yttrium indium oxide (YInO₃) [R32]
functional: SevenNet-l3i5+D3(BJ) (machine-learned potential)
lowest zone-center optical phonon frequency (negative if imaginary): 129.0 cm⁻¹

spinel MgGa2O4 [Fd-3m], at 3 GPa
functional: GGA-PBEsol
lowest zone-center optical phonon frequency (negative if imaginary): 132.5 cm⁻¹
ε_∞ (isotropic average): 3.649
n_avg (long-wavelength limit, mean over directions): 1.910
birefringence n_∥ − n_⊥ relative to the optic axis: 0.000
measured: MgGa2O4 (spinel, Fd-3m) at ambient pressure: refractive index 1.869 (single crystal, at 800 nm, ellipsometry)

scandium aluminum gallium nitride (Sc₃AlGaN₅) [Imm2]
functional: GGA-PBE
lowest zone-center optical phonon frequency (negative if imaginary): -68.25 cm⁻¹

ordered Ge₀.₂₅Si₀.₇₅O₂ [Cmmm], under biaxial strain of +0.5% in the (001) plane
functional: GGA-PBEsol
lowest zone-center optical phonon frequency (negative if imaginary): 202.9 cm⁻¹
ε_∞ (isotropic average): 3.677
n_avg (long-wavelength limit, mean over directions): 1.918

GaAl₂B₃As₆ [P3m1]
functional: GGA-PBEsol
lowest zone-center optical phonon frequency (negative if imaginary): 42.74 cm⁻¹

Mg-W compound MgW [Cmmm], under biaxial strain of -1% in the (010) plane
functional: PET-OMat-S (machine-learned potential)
lowest zone-center optical phonon frequency (negative if imaginary): 107.3 cm⁻¹

BaSrHf2O6 [Fm-3m]
functional: SevenNet-l3i5 (machine-learned potential)
lowest zone-center optical phonon frequency (negative if imaginary): -107.7 cm⁻¹

W-Re compound WRe [Cmmm]
functional: SevenNet-l3i5 (machine-learned potential)
lowest zone-center optical phonon frequency (negative if imaginary): 57.99 cm⁻¹

BaCdAsF [P4/nmm]
functional: GGA-PBEsol
lowest zone-center optical phonon frequency (negative if imaginary): 58.51 cm⁻¹

ordered Hf₀.₅Zr₀.₅N [P4/mmm], -1% axial strain in the [100] direction
functional: rev-vdW-DF2
lowest zone-center optical phonon frequency (negative if imaginary): 177.3 cm⁻¹

AlBNSb [P6̄m2]
functional: DFT-LDA
lowest zone-center optical phonon frequency (negative if imaginary): -215.7 cm⁻¹

MgZnO2 [P3m1], +1.5% shear strain between [1-100] and [11-20]
functional: rigid-ion Morse (force field)
lowest zone-center optical phonon frequency (negative if imaginary): 133.7 cm⁻¹

MoOS [F4̄3m], +5.4% [001]/[110] shear strain
functional: PET-OMat-S (machine-learned potential)
lowest zone-center optical phonon frequency (negative if imaginary): 289.6 cm⁻¹

indium gallium arsenide (InGa₂As₃) [I4̄m2], under biaxial strain of +2.4% in the (001) plane
functional: GFN1-xTB (tight binding)
lowest zone-center optical phonon frequency (negative if imaginary): 39.26 cm⁻¹

K3Sb [P63/mmc], at 4.5 GPa
functional: PET-OMAD-S (machine-learned potential)
lowest zone-center optical phonon frequency (negative if imaginary): 22.50 cm⁻¹

Ti-Ga compound TiGa [P4/nmm], at the lattice parameters of TiAl
functional: r²SCAN
remark: doubtful
lowest zone-center optical phonon frequency (negative if imaginary): -26.92 cm⁻¹

Ba2Bi2Te5 [P-3m1]
functional: r2SCAN+rVV10
lowest zone-center optical phonon frequency (negative if imaginary): -48.68 cm⁻¹

AlBN₂ [R3m]
functional: r²SCAN
lowest zone-center optical phonon frequency (negative if imaginary): 317.3 cm⁻¹

Sb2Te3, sheet, +3% biaxial strain in its plane
functional: GGA-PBEsol
lowest zone-center optical phonon frequency (negative if imaginary): 47.32 cm⁻¹

rhombohedral LaAlO₃ [R3̄c], +1.6% axial strain in the [11̄00] direction
functional: DFT-LDA
lowest zone-center optical phonon frequency (negative if imaginary): 45.66 cm⁻¹
ε_∞ (isotropic average): 4.733
n_avg (long-wavelength limit, mean over directions): 2.176
measured: unstrained LaAlO3 (R-3c): refractive index 2 (at 1240 nm, spectroscopic ellipsometry); unstrained LaAlO3 (perovskite, R-3c): electronic permittivity 4.51 (single crystal, FTIR reflectivity with factorized TO-LO fit)

ordered Sn₀.₁Si₀.₄Ge₀.₅ [R3m]
functional: GFN1-xTB (tight binding)
lowest zone-center optical phonon frequency (negative if imaginary): 32.42 cm⁻¹

SiNb₃C₂N₂ [P6̄m2]
functional: GGA-PBE
lowest zone-center optical phonon frequency (negative if imaginary): -250.6 cm⁻¹

hafnium tin oxide (HfSnO₄) [Cmmm], -1.5% axial strain in the [010] direction
functional: DFT-LDA
lowest zone-center optical phonon frequency (negative if imaginary): 78.87 cm⁻¹

ScSb₃Se₂Te₄ [Pm]
functional: PET-OMat-S+D3(BJ) (machine-learned potential)
lowest zone-center optical phonon frequency (negative if imaginary): 44.69 cm⁻¹

lanthanum yttrium aluminum oxide (La₃YAl₄O₁₂) [Im3̄m], P = 3 GPa
functional: PET-OMat-S (machine-learned potential)
lowest zone-center optical phonon frequency (negative if imaginary): -130.3 cm⁻¹

2H-MoTe₂
functional: r2SCAN+rVV10
lowest zone-center optical phonon frequency (negative if imaginary): 23.62 cm⁻¹

ordered Sc₀.₅In₀.₅N [R3̄m]
functional: AM05
lowest zone-center optical phonon frequency (negative if imaginary): 136.5 cm⁻¹

LuNbO4 [P21]
functional: GGA-PBEsol
lowest zone-center optical phonon frequency (negative if imaginary): 114.5 cm⁻¹

2H-SiC [P63mc], +1% biaxial strain in the (0001) plane
functional: GGA-PBEsol
lowest zone-center optical phonon frequency (negative if imaginary): 253.7 cm⁻¹
ε_∞ (isotropic average): 7.197
measured: unstrained SiC (2H, P63mc): electronic permittivity 6.84 (along c)

magnesium zinc oxide (Mg₂ZnO₃) [P3̄m1], under biaxial strain of -1% in the (0001) plane
functional: rigid-ion Morse (force field)
lowest zone-center optical phonon frequency (negative if imaginary): 162.4 cm⁻¹

LiHNb₂O₆ [R3]
functional: MACE-MPA-0 (machine-learned potential)
lowest zone-center optical phonon frequency (negative if imaginary): -1350 cm⁻¹

rhombohedral Sb [R3̄m]
functional: PET-OMat-S (machine-learned potential)
lowest zone-center optical phonon frequency (negative if imaginary): 114.9 cm⁻¹